First-principles data

Q: What does DFT (r2SCAN) give for BaSr2CaTe4 [P2/m]?
A: The volume is 38.1 A^3/atom.

Task: estimate the HISS result for BaPdZn2Si [I4mm].
Answer: volume 20.8 A^3/atom

Q: What does DFT (r2SCAN) give for CaYAgTe3 [Cmcm]?
A: The volume is 29.9 A^3/atom.

Q: What does hybrid DFT (HSE06) give for CsRbLi2SnSe4 [P2]?
A: The volume is 31.7 A^3/atom.

Task: estimate the DFT (PBEsol) result for Nb6IrPd [I4/mmm].
Answer: volume 16.7 A^3/atom

Q: What does r2SCAN+SOC give for K2HgF5 [P4/mmm]?
A: The volume is 19.3 A^3/atom.

Q: What does r2SCAN-L give for CaAl2O4 [P2_1/m] (-1.2% uniaxial strain parallel to [100])?
A: The volume is 10.2 A^3/atom.
When unstrained CaAl2O4 (P21/c) is measured, the volume is 12.73 Å³/atom (diffraction).

Q: What does hybrid DFT (HSE06) give for Ra3BaO4 [Cmmm]?
A: The volume is 22.8 A^3/atom.

Task: estimate the PET-OMat-S (machine-learned potential) result for Ti2NbMo3N6 [R3].
Answer: volume 10.1 A^3/atom

Q: What does DFT (r2SCAN) give for Al3AsSb2 [I-4m2] (+3% uniaxial strain parallel to [001])?
A: The volume is 27.5 A^3/atom.

Q: What does hybrid DFT (HSE06) give for K2SnWO6 [Fm-3m]?
A: The volume is 12.6 A^3/atom.

Q: What does DFT (PBEsol) give for SnPtS2Se2 [C2]?
A: The volume is 23.7 A^3/atom.

Q: What does optB88-vdW give for Cd2HfO4 [C2/m] (ε_biax = +2.25% in the (001) plane)?
A: The volume is 14.1 A^3/atom.

Task: estimate the PET-MAD-S 1.6+D3(BJ) (machine-learned potential) result for In2Al2Te3S3 [Cm].
Answer: volume 27.6 A^3/atom

Q: What does r2SCAN+rVV10 give for SbPTeSe2 [Cm]?
A: The volume is 27.6 A^3/atom.

Q: What does DFT (r2SCAN) give for MgZnGeS4 [I-4] (-1.2% uniaxial strain parallel to [110])?
A: The volume is 21.7 A^3/atom.

Task: estimate the DFT (PBEsol) result for Ga3AlBSb5 [Imm2].
Answer: volume 26.4 A^3/atom

Task: estimate the DFT (r2SCAN) result for ZnIn4N4S [R3m].
Answer: volume 16.3 A^3/atom

Task: estimate the MS1 result for InScN2 [I-42d].
Answer: volume 15.3 A^3/atom

Q: What does hybrid DFT (HSE06) give for TaTiGe2Si2 [C2/m]?
A: The volume is 15.2 A^3/atom.

Task: estimate the r2SCAN+rVV10 result for Ba2SrPbPt2O6 [Cm].
Answer: volume 16.4 A^3/atom

Q: What does DFT (r2SCAN) give for ZnO [I4/m]?
A: The volume is 14.1 A^3/atom.
As measured, ZnO (P63mc) has a volume of 11.90 Å³/atom (293 K, diffraction).

Task: estimate the DFT (PBEsol) result for Ni2AuGa [P4/mmm] (ε_biax = -1.2% in the (001) plane).
Answer: volume 12.7 A^3/atom

Task: estimate the DFT (r2SCAN) result for Ba2Br5 [Ibam] (-1.5% biaxial strain in the (001) plane).
Answer: volume 32.4 A^3/atom